Computed values

1. CoPO$_{4}$·H$_{2}$O (C2/c): r2SCAN+U calculated band-gap energy 1.53 eV
2. Na$_{3}$BO$_{3}$ (Cmc2$_{1}$): QSGW calculated band-gap energy 8.67 eV
3. Mn$_{3}$Zn$_{2}$ (P4/mmm): r2SCAN calculated band-gap energy 0.00 eV
4. Na$_{2}$TiCl$_{4}$ (Pbam): PBE calculated band-gap energy 0.20 eV
5. Ag$_{3}$BiS$_{3}$ (R$\bar{3}$): HSE06 calculated band-gap energy 1.48 eV
6. K$_{5}$CuSb$_{2}$ (P6$_{3}$/mmc): HSE06 calculated band-gap energy 1.14 eV
7. CsAgTe (Pnma): r2SCAN calculated band-gap energy 2.10 eV
8. Rb2HgBr4 (P21/m): HSE06 calculated band-gap energy 3.39 eV
9. Y$_{3}$O$_{3}$BrCl$_{2}$ (Cmme): DD-RSH-CAM with spin-orbit coupling calculated band-gap energy 7.21 eV
10. NaUOsO$_{6}$ (P2$_{1}$): r2SCAN+U calculated band-gap energy 0.37 eV
11. KMgAlH6 (P312): HSE06 calculated band-gap energy 4.15 eV
12. Ge$_{9}$As$_{2}$Te$_{9}$ (R3m): HSE06 calculated band-gap energy 0.00 eV
13. SmZrF$_{7}$ (P2$_{1}$): PBE0 (remark: 4f levels left out) calculated band-gap energy 9.23 eV
14. YKrCl$_{3}$ (Pm$\bar{3}$m): HSE06 calculated band-gap energy 5.34 eV
15. KTl2CrCl6 (R-3): HSE06 calculated band-gap energy 3.38 eV
16. RbPbBi (C222$_{1}$): r2SCAN calculated band-gap energy 0.95 eV
17. RbInO2 (R-3m): HSE06 calculated band-gap energy 3.62 eV
18. hexagonal GeSb$_{4}$Te$_{7}$: HSE06 calculated band-gap energy 0.27 eV [measured: GeSb4Te7 (amorphous): optical gap 0.5 eV (film, optical transmission)]
19. Rb$_{3}$Bi$_{2}$Br$_{9}$ (P$\bar{3}$m1): HSE06 calculated band-gap energy 3.10 eV [measured: Rb3Bi2Br9 (orthorhombic, Pnma): band gap 2.62 eV]
20. Ra2AcBiO6 (R3): r2SCANh calculated band-gap energy 3.07 eV
21. FrSbPo$_{2}$ (R$\bar{3}$m): HSE06 calculated band-gap energy 0.43 eV
22. zircon-type ThGeO$_{4}$: r2SCAN calculated band-gap energy 4.71 eV
23. CaCr$_{3}$O$_{4}$ (Pm$\bar{3}$n): r2SCAN+U calculated band-gap energy 1.76 eV
24. Rb$_{4}$CoO$_{2}$I$_{2}$ (Immm): r2SCAN+rVV10 calculated band-gap energy 1.06 eV
25. LiRhTiO$_{4}$ (Pm): HSE06 calculated band-gap energy 2.36 eV
26. beta-MgAgSb (P4/nmm): HSE06 calculated band-gap energy 0.00 eV [measured: MgAgSb (I-4c2): band gap 0.16 eV (estimate from experiment)]
27. Hg$_{3}$(AsO$_{4}$)I (P2$_{1}$): HSE06+D3 calculated band-gap energy 2.30 eV
28. Mg$_{4}$Mn$_{2}$As$_{2}$Te$_{3}$ (I$\bar{4}$m2): HSE06 calculated band-gap energy 1.91 eV
29. Ra$_{2}$AcNbO$_{6}$ (I4/m): HSE06 calculated band-gap energy 4.49 eV
30. BeSiO$_{3}$ (Aem2): HSE06 calculated band-gap energy 7.58 eV
31. HeAl2F6 (Fd-3m): r2SCAN calculated band-gap energy 9.64 eV
32. NbTc$_{2}$Sb (Fm$\bar{3}$m): r2SCAN+rVV10 calculated band-gap energy 0.00 eV